Formula & Symmetry & Case & Functional & Remark & Result & expt. \\
\hline
CsRbIrCl4Br2 & No. 119 & +3.6% biaxial strain in the (001) plane & MACE-MPA-0 (machine-learned potential) & - & atomic volume 34.4 Å^3/atom & - \\
Bi2Sb2STe5 & No. 160 & +1% uniaxial strain along [11-20] & DFT-LDA & - & hole effective mass (harmonic mean over directions) 0.198 m_0 & - \\
Ga4N2AsSb & No. 156 & - & MACE-MPA-0 (machine-learned potential) & without LO-TO splitting & highest optical phonon frequency at Γ 490 1/cm & - \\
C3ClN & P21/m & at 4.5 GPa & HSE06+D3 & - & maximum distance from C to its first-shell neighbors 1.350 Å; volume strain εV -24.77 % & - \\
FeCo2PdNi4 & No. 115 & - & SevenNet-l3i5 (machine-learned potential) & without LO-TO splitting & highest optical phonon frequency at Γ 278 1/cm & - \\
TaVSi6C8 & No. 6 & -3% uniaxial strain along [100] & DFT (PBEsol) & - & optical reflectance for 589 nm light 31.14 %; n(589 nm) 3.387; optical extinction coefficient at a wavelength of 589 nm 0.653; n(193 nm) 3.030; optical extinction coefficient at a wavelength of 193 nm 1.640 & - \\
CTe2 & No. 60 & - & r²SCAN+D3(BJ) & doubtful & conduction-band effective mass 0.70 m_0 & - \\
CuCNS & No. 186 & -4.5% uniaxial strain along [11-20] & HSE06 hybrid DFT & - & calculated Eg^dir 3.548 eV; strain energy Es 3.925 meV/atom; stress along the uniaxial loading direction (positive for tension) -1.514 GPa & CuCNS (rhombohedral beta-CuCNS, R3m): smallest direct gap = 3.84 eV (film, UV-vis absorption) \\
body-centered cubic Au & - & - & HSE06 hybrid DFT & - & calculated VBM–CBM gap 0.00 eV & Au (phase not stated): band gap = 0 eV (a metal, no gap) \\
Mn2IrIn & F-43m & - & DFT-LDA & - & magnetic moment 0.27 Bohr magnetons per atom & - \\
Ba2MgSeO6 & No. 225 & -1.2% biaxial strain in the (001) plane & DFT-LDA & - & atomic volume 12.0 Å^3/atom & - \\
ZnIrH6 & No. 148 & - & r2SCAN meta-GGA & - & electronic DOS in a window of about ±0.2 eV centered on the Fermi energy 0.176 states/eV per atom & - \\